Calculated properties

[r2SCAN] TiSiC2 (R3m): atomic volume = 11.7 Å3/atom
[PET-OMat-S (machine-learned potential)] orthorhombic AlRu2Sc2 (Immm), biaxial ε∥ = +1.6%, (001) plane: atomic volume = 18.1 Å3/atom
[r2SCAN] rhombohedral AlLuB2O6 (R-3): atomic volume = 9.5 Å3/atom
[HSE06] rhombohedral RhCuNa2Cl6 (R3): atomic volume = 23.8 Å3/atom
[PET-OMat-S (machine-learned potential)] Y4GaSi3 (Cm): atomic volume = 22.3 Å3/atom
[PET-MAD-S 1.6+D3(BJ) (machine-learned potential)] trigonal Ti2HfS6 (P-31m), biaxial ε∥ = -1%, (0001) plane: atomic volume = 19.8 Å3/atom
[r²SCAN+rVV10] monoclinic SnSi6C (Pm): atomic volume = 18.5 Å3/atom
[HISS] cubic CoMnZrSi (F-43m): atomic volume = 12.8 Å3/atom
[r2SCAN] trigonal NaCsSeF6 (P312): atomic volume = 20.2 Å3/atom
[r2SCAN] monoclinic AlCsSe3 (Cc), biaxial ε∥ = -0.8%, (001) plane (remark: doubtful: two programs disagree under PBEsol): atomic volume = 33.5 Å3/atom
[LDA] tetragonal AlGa2ZnBa (I-4m2): atomic volume = 20.9 Å3/atom
[PBEsol] cubic PtMgCdSb (F-43m): atomic volume = 19.4 Å3/atom
[rigid-ion Morse (force field)] orthorhombic Sn2CaBaO6 (Imm2): atomic volume = 13.4 Å3/atom
[HSE06] tetragonal Ra2SeF2 (I4/mmm): atomic volume = 26.6 Å3/atom
[HSE06] hexagonal scandium monosulphide (P-6m2): atomic volume = 17.9 Å3/atom; vs experimental value: ScS (Fm-3m): volume 17.23 Å³/atom (diffraction)
[LDA] triclinic AlCdZnNaSe3S (P1): atomic volume = 23.9 Å3/atom